Simulation summary

Within SevenNet-l3i5 (machine-learned potential), Ir5Cu [P4/mmm] is found to have a B_0 of 304 GPa.
LaAuSe2 [Pc] was studied in MACE-MPA-0+D3(BJ) (machine-learned potential), where its B_0 equals 32 GPa.
fcc nickel was studied in MEAM (force field), where its B_0 equals 188 GPa. Measurements on it find a bulk modulus of 172.2 GPa (single crystal, 303 K, rectangular parallelepiped resonance).
CrWMo2C2N2 [P-3m1] was studied in MACE-MPA-0 (machine-learned potential), where its B_0 equals 415 GPa.
Within PET-OMat-S (machine-learned potential), ordered Sr0.5Ca1.5ZnNAs [Pm] is found to have a B_0 of 56 GPa.
TaNbV2C3 [R3m] was studied in MACE-MPA-0 (machine-learned potential), where its B_0 equals 263 GPa.
Within DFT-PBEsol, V2FeGaN [P4/mmm] (remark: doubtful: the cell is unstable against strain in DFT) is found to have a B_0 of 223 GPa.
Within DFT (LDA), SbI3 (antimony triiodide) [P-31m] is found to have a B_0 of 13 GPa.